First-principles data

With DFT (r2SCAN), we obtain for Al4GaNP4 (space group No. 44) an average volume per atom of 18.2 Å3/atom. With DFT-PBEsol, we obtain for VTi2Si3C6 (space group No. 156) (at 6 GPa) an average volume per atom of 11.0 Å3/atom. With SevenNet-l3i5 (machine-learned potential), we obtain for CaPdBN (space group No. 129) (+1% equibiaxial strain in (110)) an average volume per atom of 14.0 Å3/atom. Calculations on bcc Hf with DFT-PBEsol yield an average volume per atom of 21.3 Å3/atom. As measured, Hf (P63/mmc) has a volume of 22.35 Å³/atom (diffraction). With DFT (r2SCAN), we obtain for YbPd2Pt (space group No. 123) (-0.8% equibiaxial strain in (001)) (remark: doubtful) an average volume per atom of 16.8 Å3/atom. With SG4, we obtain for Sc5Cu4Al (space group No. 123) (under uniaxial strain of +4.5% in the [100] direction) an average volume per atom of 17.4 Å3/atom. Calculations on MgPbP2 (space group No. 122) (under uniaxial strain of +0.8% in the [001] direction) with DFT-PBEsol yield an average volume per atom of 26.3 Å3/atom. Calculations on MgInSnSb (space group No. 99) with PET-MAD-S 1.6 (machine-learned potential) yield an average volume per atom of 25.5 Å3/atom. Calculations on Fe4MnPd3 (space group No. 123) with DFT-PBEsol yield an average volume per atom of 13.0 Å3/atom. With PET-MAD-S 1.6+D3(BJ) (machine-learned potential), we obtain for C7H4Br2O (space group P21/m) (+3% biaxial strain in the (010) plane) an average volume per atom of 13.3 Å3/atom. Experimentally, unstrained C7H4Br2O (P21/m) has a volume of 12.96 Å³/atom (123 K, diffraction). Calculations on Ba4Nb2O9 (space group No. 176) with DFT (r2SCAN) yield an average volume per atom of 17.7 Å3/atom. With PET-OMat-S (machine-learned potential), we obtain for CrAsSiO (space group No. 51) an average volume per atom of 15.5 Å3/atom. With PET-OMat-S (machine-learned potential), we obtain for EuNiPb3 (space group I4mm) an average volume per atom of 27.5 Å3/atom. Calculations on YCrFeCoC (space group No. 47) (-1.5% equibiaxial strain in (001)) with DFT (LDA) yield an average volume per atom of 11.4 Å3/atom. With DFT-PBEsol, we obtain for A15 Cr3Ir (+1.5% equibiaxial strain in (001)) an average volume per atom of 12.3 Å3/atom. In experiments on unstrained Cr3Ir (Pm-3n), the volume is 12.71 Å³/atom (diffraction). Calculations on 4H-SiC (space group P63mc) (started as P63mc) with DFT-PBEsol yield an average volume per atom of 10.3 Å3/atom. Experiment gives SiC (R3m) a volume of 10.33 Å³/atom (diffraction). With PBEsol+D3(BJ), we obtain for Zn3N2 (space group P63/mmc) an average volume per atom of 11.3 Å3/atom. With r2SCAN+D3(BJ), we obtain for OF2 (space group No. 62) (at 6 GPa) (remark: doubtful) an average volume per atom of 10.3 Å3/atom. With DFT (r2SCAN), we obtain for Hf2VMoN2 (space group No. 38) an average volume per atom of 13.3 Å3/atom. With DFT (r2SCAN), we obtain for H4Hg2N2BrCl (space group No. 25) (+2.4% equibiaxial strain in (001)) an average volume per atom of 16.4 Å3/atom. With DFT (r2SCAN), we obtain for Gd2S3-type Y2O3 (space group Pnma) an average volume per atom of 12.8 Å3/atom. Experimentally, Y2O3 (Ia-3) has a volume of 14.81 Å³/atom (diffraction). Calculations on AgInTeS (space group No. 24) with DFT-PBEsol yield an average volume per atom of 28.0 Å3/atom. Calculations on rock salt CrC with DFT-PBEsol yield an average volume per atom of 8.2 Å3/atom. With MACE-MPA-0 (machine-learned potential), we obtain for BaPbTa2O6 (space group No. 123) an average volume per atom of 14.0 Å3/atom.